First-principles data

Task: estimate the DFT (PBE) result for a two-dimensional (2D) nanosheet of InSb3SeS2Te3 (remark: doubtful).
Answer: electron affinity 4.86 eV

Task: estimate the hybrid DFT (HSE06) result for a two-dimensional (2D) nanosheet of BiSb3Se6.
Answer: electron affinity 4.84 eV

Q: What does DFT (PBE) give for the WZ GaAs (11-20) surface (6.1 Å film)?
A: The electron affinity is 4.40 eV.
In experiments on GaAs (F-43m), the electron affinity is 4.07 eV (p-type).

Task: estimate the DFT (PBE) result for a two-dimensional (2D) nanosheet of NiPSeS2 (remark: not the ground state).
Answer: electron affinity 5.04 eV

Task: estimate the DFT (r2SCAN) result for a two-dimensional (2D) nanosheet of ZnMnCl4.
Answer: electron affinity 3.91 eV

Task: estimate the PBE+D2 result for a two-dimensional (2D) nanosheet of ordered InSe0.5S0.5 in P-3m1 (2 layers).
Answer: electron affinity 4.81 eV

Task: estimate the AM05 result for Cu substituting for Zn in a sheet of MgZnCl4 (25% Cu).
Answer: electron affinity 6.85 eV

Q: What does DFT (PBEsol) give for a two-dimensional (2D) nanosheet of α-GeSe in Pnma (4 layers)?
A: The electron affinity is 3.79 eV.
Experiment gives GeSe (Pnma) an electron affinity of 4.27 eV (ionisation energy less the band gap).

Q: What does HSE06@PBE give for the SnHfO4 (1 0 0) surface in Cmmm (6.8 Å film)?
A: The electron affinity is 5.52 eV.

Task: estimate the DFT (PBE) result for the In2O3 (1 0 0) surface in C2/m (19.3 Å film).
Answer: electron affinity 5.63 eV
In experiments on In2O3 (Ia-3), the electron affinity is 4.3 eV.

Q: What does DFT (PBE) give for the (001) surface of rock-salt ScN in Fm-3m (9.0 Å film)?
A: The electron affinity is 3.44 eV.

Task: estimate the rev-vdW-DF2 result for the ordered Ge0.5Si0.5O2 (0 1 0) surface in Cmmm (6.2 Å film).
Answer: electron affinity 5.87 eV

Q: What does HSE06@PBE give for a two-dimensional (2D) nanosheet of ordered Sn0.5Ge0.5Se in P21/m (1 layer)?
A: The electron affinity is 3.76 eV.

Q: What does hybrid DFT (HSE06) give for the (11-20) surface of O3-NaCoO2 in R-3m (7.2 Å film)?
A: The electron affinity is 2.45 eV.

Task: estimate the DFT-LDA result for a sheet of InGaSe2 in Cm (3 layers) (remark: doubtful).
Answer: electron affinity 4.30 eV

Task: estimate the HSE06@PBE result for the (010) surface of CdZnO2 in Pmc21 (18.2 Å film).
Answer: electron affinity 5.40 eV

Q: What does r2SCAN+D4 give for a two-dimensional (2D) nanosheet of BiSbTe3 in R-3m (2 layers)?
A: The electron affinity is 4.39 eV.

Task: estimate the HSE06@PBE result for the (11-20) surface of CdMgSTe in P3m1 (8.6 Å film).
Answer: electron affinity 3.65 eV

Task: estimate the HSE06@PBE result for a two-dimensional (2D) nanosheet of H4SnN2F2 in C2/m (1 layer).
Answer: electron affinity 1.87 eV

Q: What does HSE06@PBE give for the (001) surface of Na4SnS4 in P-421c (14.0 Å film)?
A: The electron affinity is 3.64 eV.

Q: What does PBE+D3 give for the SrI2 (1 0 0) surface in Pnma (12.6 Å film)?
A: The electron affinity is 2.43 eV.

Task: estimate the SCAN result for a two-dimensional (2D) nanosheet of ordered PbSnSe0.5S2.5 (remark: doubtful).
Answer: electron affinity 6.63 eV

Q: What does vdW-DF-cx give for the B1 ZnO (0 0 1) surface (19.2 Å film)?
A: The electron affinity is 3.90 eV.
Measurements on ZnO (P63mc) find an electron affinity of 4.17 eV (from conduction band minimum versus vacuum).

Q: What does DFT (PBEsol) give for the ordered LiGaSe1.5S0.5 (0 1 0) surface in Cm (7.9 Å film)?
A: The electron affinity is 4.28 eV.

Task: estimate the DFT (PBE) result for the ordered Hg0.25Mg0.75S0.75Se0.25 (11-20) surface in P3m1 (10.3 Å film).
Answer: electron affinity 4.04 eV

Q: What does DFT (r2SCAN) give for the ordered Sn0.5Ge0.5 (10-10) surface in P-3m1 (3.7 Å film, hydrogen-capped)?
A: The electron affinity is 4.03 eV.

Task: estimate the DFT-LDA result for a two-dimensional (2D) nanosheet of orthorhombic PdS2 in Pbca (2 layers).
Answer: electron affinity 4.80 eV

Task: estimate the HSE06@PBE result for a (110) film of InP (about 8 Å thick, with As for the outermost P).
Answer: electron affinity 3.66 eV

Task: estimate the rev-vdW-DF2 result for a sheet of PbSnI6 in R3 (2 layers).
Answer: electron affinity 5.62 eV

Task: estimate the DFT (PBEsol) result for the ordered Sc0.6Ga0.4N (1 1 0) surface in I4/mmm (4.4 Å film).
Answer: electron affinity 3.37 eV

Q: What does PW91 give for the (110) surface of SnSe2 in I-42d (13.4 Å film)?
A: The electron affinity is 5.00 eV.
When SnSe2 (P-3m1) is measured, the electron affinity is 5.18 eV (n-type).

Task: estimate the hybrid DFT (HSE06) result for the Ge2Sc2SeTe4 (0 1 0) surface in Cm (11.5 Å film).
Answer: electron affinity 3.55 eV